Simulation summary

GGA-PBE gives GaP in R-3m (+1.5% biaxial strain in the (0001) plane) a calculated bandgap of 0.87 eV. Measurements on unstrained GaP (phase not stated) find a band gap of 2.26 eV (indirect, approximate).
GGA-PBEsol gives Co2ZrSi6 in P-3m1 (-1% biaxial strain in the (11-20) plane) a calculated bandgap of 0.00 eV.
WC predicts that Na5LiS6 in Amm2, No. 38 (+2.4% biaxial strain parallel to (010)) has a calculated bandgap of 0.45 eV.
GGA-PBE gives Ga2AlN3 in P3m1 a calculated bandgap of 2.40 eV. Experimentally, Ga2AlN3 (alloy, P63mc) has a band gap of 4.09 eV (film, photoluminescence peak).
HSE06@PBE gives InGaAl4N6 in P3m1, No. 156 (-0.75% biaxial strain parallel to (0001)) a calculated bandgap of 2.56 eV.
GGA-PBE predicts that Cu4S2SeTe in R3m, No. 160 has a calculated bandgap of 0.00 eV.
HSE06@PBE predicts that AlB2N2P in Cm, No. 8 (-0.5% uniaxial deformation along [001]) has a calculated bandgap of 1.62 eV.
B3LYP gives BN in F-43m (-1.5% biaxial strain in the (111) plane) a calculated bandgap of 6.57 eV. In experiments on unstrained BN (zincblende, F-43m), the band gap is 6.4 eV (300 K, indirect).
GGA-PBE gives Ba2TiRuO6 in P4/mmm, No. 123 a calculated bandgap of 0.00 eV.
LDA gives Al3B3N5P in P3m1, No. 156 (P = 2 GPa) a calculated bandgap of 0.00 eV.
GFN1-xTB (tight binding) predicts that GeC5Si2 in Cm, No. 8 has a calculated bandgap of 2.09 eV.
HSE06@PBE predicts that ordered Cd0.5Zn0.5S in P3m1, No. 156 (cell parameters taken from CdZnSe2) has a calculated bandgap of 2.00 eV.
GGA-PBE predicts that Zn2Mn3O8 in C2/m, No. 12 has a calculated bandgap of 0.75 eV.
HSE06@PBE predicts that α-CsSnI3 in Pm-3m, No. 221 (-1.2% uniaxial deformation along [111]) has a calculated bandgap of 0.79 eV.
PBE0@PBE predicts that demicheleite-(I) (BiSI) in Pnma has a calculated bandgap of 3.09 eV. Experiment gives it a band gap of 1.59 eV.
SCAN gives MnI2 in C2/m (-1.6% uniaxial strain along [010]) a calculated bandgap of 2.10 eV. Experiment gives MnI2 (P-3m1) a band gap of 4.4 eV (film, 1 layer, scanning tunnelling microscopy and spectroscopy).
GGA-PBEsol gives AgCuSn2 in P3m1 (on the lattice of AgCuAl2) a calculated bandgap of 0.00 eV.
GGA-PBE gives 4H-ZnS in P63mc, No. 186 a calculated bandgap of 1.97 eV. Measurements on it find a band gap of 3.85 eV (4H).
GGA-PBEsol gives KBaHfNbO6 in F-43m, No. 216 a calculated bandgap of 2.41 eV.
PW91 gives OsSbSe in P21/c, No. 14 (+2.4% biaxial strain parallel to (001), zero out-of-plane strain) a calculated bandgap of 1.01 eV.
HSE06 gives emplectite CuBiS2 a calculated bandgap of 1.30 eV. Measurements on CuBiS2 (Pnma) find a band gap of 1.65 eV.
PBE+U gives ordered Mg0.875Zn0.125O in Cmmm, No. 65 a calculated bandgap of 3.83 eV.
GW (G0W0 from PBE) predicts that HfSnO4 in Cmmm, No. 65 (+0.8% biaxial strain parallel to (100)) has a calculated bandgap of 3.57 eV.
HSE06@PBE gives cubic perovskite BiAlO3 in Pm-3m, No. 221 (optimized from Pm-3m input geometry) a calculated bandgap of 3.02 eV.
r2SCAN+rVV10 predicts that Pb3STe2 in I4/mmm, No. 139 has a calculated bandgap of 0.53 eV.
GFN1-xTB (tight binding) predicts that ordered W0.75Mo0.25Se3 in P4, No. 75 has a calculated bandgap of 0.38 eV.
HSE06@PBE gives Ga4TeSeS2 in P3m1 a calculated bandgap of 1.06 eV.
GGA-PBE predicts that Cr2WMoN4 in P3m1, No. 156 has a calculated bandgap of 0.00 eV.
r²SCAN predicts that InGaY2N4 in P-42m, No. 111 has a calculated bandgap of 0.84 eV.
GGA-PBE gives BiPd in P63/mmc a calculated bandgap of 0.00 eV. Experimentally, BiPd (orthorhombic, Cmc21) has a band gap of 0 eV (a metal, no gap).
B3PW91 gives MoSeTe in P63mc, No. 186 (+1% biaxial strain parallel to (0001), zero out-of-plane strain) a calculated bandgap of 1.42 eV.
LDA predicts that Ge2SbS2I3 in Cmcm, No. 63 has a calculated bandgap of 0.63 eV.